W3C (Pnma, No. 62) by PBEsol → DOS near E_F (about ±0.4 eV) 0.435 states/eV per atom
In6P5As (Cm, No. 8) by PET-OMAD-S (machine-learned potential) → lowest zone-center optical phonon frequency (negative if imaginary) 49.63 cm⁻¹
HfC (P-6m2, No. 187) by PET-MAD-S 1.6 (machine-learned potential) → enthalpy of formation -0.32 eV atom⁻¹; vs experiment: HfC (Fm-3m): formation enthalpy -227 kJ/mol, or -1.176 eV/atom (298 K, combustion calorimetry)
VW3 (Cmmm, No. 65), biaxially strained by +2.4% in the (010) plane, cell otherwise fixed by r2SCAN (remark: without LO-TO splitting) → highest phonon wavenumber at q = 0 (without LO–TO splitting) 238 cm⁻¹
Pt4Au3 (R3m), +3% uniaxial strain along [0001], other dimensions held by PBE → DOS near E_F (about ±0.2 eV) 0.913 states/eV per atom
TiWNb5Ru7 (Amm2, No. 38) by r2SCAN → mean atomic volume 15.5 A^3/atom
In3GaSe3S (P3m1), -0.8% biaxial strain in the (0001) plane by PBE+D3(BJ) (remark: without LO-TO splitting) → highest phonon wavenumber at q = 0 (without LO–TO splitting) 282 cm⁻¹
Sr2TlAsI2 (P-6m2), +2.25% biaxial strain in the (0001) plane, other dimensions held by PW91 → calculated direct band gap 0.697 eV
Ta3NbO10 (Pm, No. 6) by LDA → average electron effective mass 0.54 m0
In2GaAlO6 (P-6m2, No. 187) by PBE+D3(BJ)-ATM → lowest zone-center optical phonon frequency (negative if imaginary) 86.49 cm⁻¹
MgSiN2 (P3m1) by HSE06 → calculated E_gap 2.75 eV; vs experiment: MgSiN2 (wurtzite-type superstructure, orthorhombic, Pna21): band gap 5.6 eV (powder, X-ray absorption and emission spectroscopy)
SnGeSi6O16 (C2, No. 5), (010) plane strained biaxially by +1% by PET-OMat-S (machine-learned potential) → mean atomic volume 16.3 A^3/atom
AuAg2Sn (Pmm2, No. 25), (010) plane strained biaxially by -1.6% by SCAN → DOS near E_F (about ±0.2 eV) 0.272 states/eV per atom
GaAlNAs (P3m1, No. 156) by PBE → mean atomic volume 16.6 A^3/atom
HfZr5N6 (P2/m, No. 10), (001) plane strained biaxially by +2.4% by PBEsol → maximum distance from Zr to its first-shell neighbors 2.325 Å, perpendicular strain ε_⊥ along the (001) normal -1.948 %
HfZrTa2S8 (P2/m, No. 10) by PBE+D3(BJ) → lattice constant a 6.009 Å, b lattice parameter 3.447 Å, c lattice constant 11.50 Å, crystal density 6.193 g/cm3, mean nearest-neighbor separation 2.482 Å, ∠(a, c) of the conventional cell 90.13 degrees
KYS2 (R-3m), +1.5% biaxial strain in the (0001) plane by PBE → lowest zone-center optical phonon frequency (negative if imaginary) 96.95 cm⁻¹, average ε_∞ 4.735, mean long-wavelength refractive index 2.176, birefringence Δn (n_e − n_o) -0.292
PbCdBr4, two-dimensional crystal, biaxial in-plane strain ε = +1% by WC → hole effective mass (harmonic mean over directions) 1.160 m0
GaAlN2 (R-3m) by LDA → enthalpy of formation -0.98 eV atom⁻¹
WMoN2 (P-3m1, No. 164), +3% uniaxial strain parallel to [0001] by PW91 → calculated E_gap 0.00 eV
MoCu (R-3m, No. 166) by PBEsol → enthalpy of formation 0.34 eV atom⁻¹
WMoO6 (Pm, No. 6), +2.4% uniaxial strain parallel to [010] by GW (G0W0@PBE) → calculated direct band gap 3.320 eV
Ti2N2O (Cmc21, No. 36), (010) plane strained biaxially by -0.75% by GLLB-SC → calculated E_gap 3.86 eV
olivine LiFeAsO4 by LDA → mean atomic volume 10.5 A^3/atom